* PtPdF8 (C2), -1% uniaxial strain along [100]: PBE calculated direct gap E_g,dir 0.734 eV
* hexagonal ordered In₀.₅Ga₀.₅Se (P-6m2): HSE06 calculated direct gap E_g,dir 1.252 eV
* orthorhombic Cd₂O₈SSe (Amm2), +1.6% equibiaxial strain in (001): HSE06@PBE calculated direct gap E_g,dir 4.001 eV
* trigonal Cu₂GaO₄Sc (P-3m1): HSE06 calculated direct gap E_g,dir 3.654 eV
* YSc2InN4 (I4/mmm): PBEsol calculated direct gap E_g,dir 0.653 eV
* rhombohedral ordered LaAl₀.₅Ga₀.₅O₃ (R-3), under 15 GPa: PBE calculated direct gap E_g,dir 4.395 eV
* trigonal ordered Ga₀.₅Al₀.₅N (P3m1), +1.5% [0001] uniaxial strain, lateral dimensions fixed: HSE06@PBE calculated direct gap E_g,dir 3.656 eV
* alpha-BiI (C2/m), started as C2/m (form 2): HSE06@PBE calculated direct gap E_g,dir 0.920 eV [observed: band gap 0.17 eV (roughly, a direct gap, at 80 K, by angle-resolved photoemission, on a single crystal)]
* orthorhombic ordered Ba₀.₅Ca₀.₅TiO₃ (Pmm2), +4.5% uniaxial deformation along [010]: HSE03 calculated direct gap E_g,dir 3.351 eV
* sinoite (N₂OSi₂), +1% uniaxial deformation along [001]: HSE06@PBE calculated direct gap E_g,dir 6.433 eV
* monoclinic ordered Hf₀.₅Zr₀.₅O₂ (P2₁/m), +2.4% equibiaxial strain in (010): PBEsol0 calculated direct gap E_g,dir 6.602 eV
* cubic AsF₆Na (Fm-3m): GW (G0W0@PBE) calculated direct gap E_g,dir 10.80 eV
* GaBNP (P-6m2): SCAN calculated direct gap E_g,dir 1.163 eV
* Pb2SeTe, sheet: PBE0@PBE calculated direct gap E_g,dir 1.886 eV
* calcite-type BO₃Sc: GW (G0W0@PBE) calculated direct gap E_g,dir 7.048 eV
* rhombohedral Cl₂Zn (R-3m), under 0.5 GPa: LDA calculated direct gap E_g,dir 4.029 eV
* rhombohedral ordered In₀.₅Al₀.₅GaO₃ (R3), +3% uniaxial deformation along [1-100]: PBEsol calculated direct gap E_g,dir 2.328 eV
* orthorhombic O₃SrTi (Amm2): PBE0 calculated direct gap E_g,dir 4.483 eV [observed: O3SrTi (cubic perovskite, Pm-3m): smallest direct gap 3.75 eV]
* tetragonal ordered Hf₀.₅Zr₀.₅GeO₄ (I-4), -2.25% equibiaxial strain in (001): HSE06@PBE calculated direct gap E_g,dir 6.195 eV
* orthorhombic MgO₄ScY (Aem2): HSE06 calculated direct gap E_g,dir 5.261 eV
* rhombohedral ordered In₀.₇₅Ga₀.₂₅P (R3m): HSE06 calculated direct gap E_g,dir 1.179 eV [observed: In0.75Ga0.25P (P63mc): band gap 1.6 eV (nanostructure, 10 K, photoluminescence assigned to band-to-band emission)]
* trigonal MgS₂SeZn₂ (P3m1), +3% equibiaxial strain in (0001): GW (G0W0@PBEsol) calculated direct gap E_g,dir 2.443 eV
* LiO (P-62m): PBEsol calculated direct gap E_g,dir 2.835 eV [observed: LiO (P63/mmc): optical gap 3.0 eV (powder, 295 K, UV/Vis diffuse reflectance)]
* In3AlGa2P3As3 (P31m), +1% biaxial strain in the (0001) plane: HSEsol calculated direct gap E_g,dir 0.555 eV
* PbMgSe2 (P3m1), on the lattice of PbCdSe2: HSE06@PBE calculated direct gap E_g,dir 1.936 eV
* InAl3N4 (P3m1), -1.5% biaxial strain in the (0001) plane: HSE06@PBE calculated direct gap E_g,dir 2.478 eV
* BiSbTe3 (R3m): PBEsol (remark: doubtful: the gap is so narrow that the bands may be crossed or inverted) calculated direct gap E_g,dir 0.038 eV
* Ge5Si11 (Pm), +2% biaxial strain in the (010) plane: r2SCAN0 calculated direct gap E_g,dir 1.835 eV
* monoclinic C₂S₄Zn (P2₁/c): r2SCAN+D3(BJ) (remark: doubtful: the gap is so narrow that the bands may be crossed or inverted) calculated direct gap E_g,dir 0.179 eV
* rock-salt PbSe (Fm-3m): GW (G0W0@PBE) calculated direct gap E_g,dir 0.589 eV [observed: smallest direct gap 0.29 eV (rocksalt, 300 K, direct)]
* orthorhombic ordered Ge₀.₅Si₀.₅O₂ (Cmmm): HSE06@PBE calculated direct gap E_g,dir 4.627 eV
* orthorhombic BiNbO₄ (Cmmm): HSE06 calculated direct gap E_g,dir 2.246 eV [observed: BiNbO4 (P-1): optical gap 3.36 eV (at an unstated temperature, by diffuse reflectance, on a polycrystal)]